AlTiSiN (space group P63mc) was studied in r2SCAN, where its computed energy band gap equals 0.00 eV.

Within HSE06, AlCuNi₂(100) (space group #139) (5.6 Å slab) is found to have a computed energy band gap of 0.00 eV.

Within HSE06, a (100) film of NbPt (about 9 Å thick) is found to have a computed energy band gap of 0.00 eV.

Within SG4, the (110) surface of Ti6C3N2 (space group C2/m) (4.3 Å film) is found to have a computed energy band gap of 0.00 eV.

Within HSE06, V₂ZnO₆(110) (space group #38) (3.7 Å slab) is found to have a computed energy band gap of 4.21 eV. Experiment gives bulk V2ZnO6 (C2/m) a band gap of 2.09 eV (powder, diffuse reflectance).

A (110) film of ZrCu2In (about 9 Å thick) was studied in LDA, where its computed energy band gap equals 0.00 eV.

Within WC, CsCNSe (space group #62) is found to have a computed energy band gap of 3.91 eV.

BaSb₂AlGaO₇ (space group #146) was studied in PBE0, where its computed energy band gap equals 5.16 eV.

Within SCAN+rVV10, Sb4SeTe5 (space group Imm2) is found to have a computed energy band gap of 0.00 eV.

Within HSE06, Zn₂Ir₃(101̄1) (space group #166) (9.4 Å slab) is found to have a computed energy band gap of 0.00 eV.

Within HSE06, a (11-20) film of Ti2O3 (about 8 Å thick) (remark: doubtful) is found to have a computed energy band gap of 0.43 eV.

Within HISS, Ta3Ag2 (space group I4/mmm) is found to have a computed energy band gap of 0.00 eV.

Within PBEsol, SnPb₃Se₂Te₂ (space group #8) is found to have a computed energy band gap of 0.20 eV.

Pb2SnSTeSe (space group Cm) was studied in HSE06, where its computed energy band gap equals 0.74 eV.

Within r2SCAN, CuAgGa2Se4 (space group I-4) is found to have a computed energy band gap of 0.56 eV.

Within HSE12, IrLi₂Si₃(101̄0) (space group #194) (12.9 Å slab) is found to have a computed energy band gap of 0.00 eV. As measured, bulk IrLi2Si3 (phase not stated) has a band gap of 0 eV (a metal, no gap).

A (010)-oriented film of WSi₂C₃ (roughly 14 angstroms thick, using the ordered phase's crystallographic axes, outermost carbon atoms replaced by tin) was studied in HISS, where its computed energy band gap equals 0.00 eV.

In₆NiMgSr₂ (space group #164) was studied in BEEF-vdW, where its computed energy band gap equals 0.00 eV.

Within HSEsol+SOC, CuCaAs(110) (space group #109) (7.2 Å slab) is found to have a computed energy band gap of 0.93 eV.

The (100) surface of CoPdP (space group P4/nmm) (8.9 Å film) was studied in HSE06, where its computed energy band gap equals 0.00 eV.

Within HSE06, PbIn₃Ru₂ (space group #69) is found to have a computed energy band gap of 0.00 eV.

A (100)-oriented film of Ni₄Ir (~8 Å slab cut parallel to {310} of the cubic parent structure, with Fe occupying the outermost Ni sites) was studied in HSE06, where its computed energy band gap equals 0.00 eV.

InCu₄Au₄(100) (space group #87) (16.1 Å slab) was studied in PBEsol, where its computed energy band gap equals 0.00 eV.

MoV₃ (space group #63) was studied in HSEsol, where its computed energy band gap equals 0.00 eV.

A (100) film of CaCo2Si2 (about 10 Å thick, with Ni for the outermost Co) was studied in HISS, where its computed energy band gap equals 0.00 eV.

Cu₃Ag₂ (space group #139) was studied in HSE06, where its computed energy band gap equals 0.00 eV.

Within r2SCAN, Cd₂KRbAs₂(112̄0) (space group #164) (4.5 Å slab) is found to have a computed energy band gap of 1.56 eV.

The (101) surface of Y2ScCu3 (space group P4/mmm) (12.7 Å film) was studied in HSE06, where its computed energy band gap equals 0.00 eV.

MgSr₅(101̄0) (space group #189) (18.2 Å slab) was studied in HSE06, where its computed energy band gap equals 0.00 eV.

AgRhSr₂N (space group #123) was studied in LDA, where its computed energy band gap equals 0.00 eV.

Cd₅Se₃Te₂(010) (space group #160) (4.4 Å slab) was studied in PBEsol, where its computed energy band gap equals 1.92 eV. Experiment gives CdSe0.6Te0.4 (hexagonal, P63mc) a band gap of 1.55 eV (film, optical absorption).

The (100) surface of LaAgCu (space group C2/m) (8.1 Å film) was studied in HSEsol, where its computed energy band gap equals 0.00 eV.